DFT results

ordered LaAu2ZnAl0.5Ga0.5 (C222), +3.6% shear strain between [100] and [010] by r²SCAN (remark: doubtful: the k-mesh, or the interpolation on it, may be too coarse) -> mean density of states in a window of roughly ±0.2 eV centred on EF 0.607 states/eV per atom
WFePt6 (P4/mmm) by vdW-DF-cx -> mean density of states in a window of roughly ±0.4 eV centred on EF 0.927 states/eV per atom, largest atomic spin magnetic moment 3.185 μ_B
K3BiAs6Se12 (P-3), +2% uniaxial strain along [1-100], other dimensions held by GGA-PBEsol -> theoretical minimum direct band gap 1.333 eV
Ti6Cd2P (P-62m) by PET-OMat-S (machine-learned potential) -> atomic volume 17.6 Å3/atom
selenium(IV) oxide (SeO2) (P212121), +1.2% shear strain between [100] and [001] by HSE06+D3 -> theoretical minimum direct band gap 4.861 eV, harmonic mean of the directional hole effective masses 4.880 mₑ, energy relative to the unstrained structure 0.109 meV atom⁻¹, shear stress σs 0.191 GPa
ZrMoN2 (P3m1) by PET-OMat-S (machine-learned potential) -> G_Hill 55.06 GPa, VRH Young's modulus 154.4 GPa, elastic modulus C11 338.2 GPa, elastic modulus C12 247.8 GPa, elastic modulus C13 218.7 GPa, elastic modulus C33 330.6 GPa
TaMnCu6 (P4/mmm) by GGA-PBEsol (remark: without LO-TO splitting) -> ω_max(Γ) 275 1/cm
Li2CuPS4 (I-42m) by MACE-MPA-0 (machine-learned potential) -> atomic volume 18.8 Å3/atom
bcc vanadium metal, +2.25% uniaxial strain along [111] by MACE-MPA-0 (machine-learned potential) -> atomic volume 13.3 Å3/atom [experimental value: unstrained V (Im-3m): volume 13.83 Å³/atom (diffraction)]
Zr2MnIr2CuAl2 (Fmm2), +0.75% biaxial strain in the (100) plane by r²SCAN -> atomic volume 15.3 Å3/atom
C6H9GaF3NO (P21/c) by r2SCAN+D3(BJ) -> bulk modulus B0 15 GPa
ordered LiMg0.5Cd0.5N (R3m) by PET-OMat-S (machine-learned potential) -> atomic volume 11.7 Å3/atom
chalcopyrite AGS, +3% uniaxial strain along [100], other dimensions held by GGA-PBEsol -> energy relative to the unstrained structure 5.029 meV atom⁻¹, axial stress under uniaxial loading (tensile positive) 2.702 GPa
ordered Mg1.5Zn0.5SnO3 (P4mm), at 6 GPa by HSE06+D3 -> lattice constant a 3.811 Å, unit-cell edge length c 11.21 Å, ρ 4.811 g cm⁻³, avg. NN distance rNN 2.002 Å, shortest O–X distance (X in the first shell) 1.912 Å, largest O–ligand distance in the first coordination shell 2.177 Å
ordered WTe0.75Se1.25 (Cm) by PET-MAD-S 1.6+D3(BJ) (machine-learned potential) -> bulk modulus B0 41 GPa
Np2Rh2Sn (P4/mbm) by TASK -> magnetization M 1.49 μB/atom